Calculated properties

[PBE] ZnAg₃ (space group Cmmm), keeping the AuAg₃ lattice: min. optical phonon freq. at Γ (imag. as negative) = 32.68 1/cm
[PBE] CuPt-ordered InGaSb2 (space group R3m), +1.2% biaxial strain in the (0001) plane: strain perpendicular to the (0001) plane = -0.661 %
[r²SCAN] LaBiAl₂O₆ (space group P4₂/mcm), -2% isotropic strain within the (001) plane: average electron effective mass = 0.45 m_e
[PBE] EuFe₂PAs (space group I4mm), uniaxial strain ∥ [100]: -1.6%: calculated energy gap = 0.00 eV
[LAK] SbNbAs₂Cl₂ (space group P6̄m2): near-Fermi-level density of states (DOS, window half-width ≈ 0.2 eV) = 0.484 states/eV per atom
[LDA] cerium monosulfide (CeS) (space group Fm3̄m): Fermi velocity averaged over the Fermi surface = 1.424 10⁵ m/s
[rVV10] CdPd₆Au (space group P4/mmm): near-Fermi-level density of states (DOS, window half-width ≈ 0.2 eV) = 1.019 states/eV per atom
[PBE] NbSSe, sheet, -1.5% uniaxial strain in its plane, at right angles to a shortest lattice vector: calculated energy gap = 0.00 eV
[LDA] PtSn₄ (space group Ccce), -0.75% isotropic strain within the (001) plane: first-shell Pt bond distance (max.) = 2.771 Å, strain perpendicular to the (001) plane = 0.571 %
[CHGNet 0.3.0 (machine-learned potential)] Zn₄S₃Se (space group P3m1), P = 1.5 GPa: cell volume per atom = 20.6 Å^3/atom
[PBEsol] ZrSSe, sheet (remark: doubtful): ionization energy = 5.75 eV
[r²SCAN] yttrium orthoaluminate (YAlO₃) (space group Imma), uniaxial strain ∥ [100]: -2.25% (remark: doubtful): directionally averaged hole effective mass (harmonic mean) = 1.767 m_e
[PET-MAD-S 1.6 (machine-learned potential)] HgS (space group P63mc): cell volume per atom = 26.1 Å^3/atom [experiment: HgS (F-43m): volume 25.05 Å³/atom (diffraction)]
[LDA] Fe₄As (space group Pm3̄m) (remark: doubtful: the cell is unstable against strain in DFT): elastic modulus C11 = 313.5 GPa, elastic modulus C12 = 36.25 GPa, elastic modulus C44 = -33.36 GPa
[PET-OMat-S (machine-learned potential)] Cs₂TlNiF₆ (space group Fm3̄m): vL (polycrystal) = 3.655 km s⁻¹, polycrystalline shear wave velocity = 1.972 km s⁻¹, θD from the mean sound velocity = 248.7 K
[PBEsol] MgZnTe2 (space group P3m1): average electron effective mass = 0.12 m_e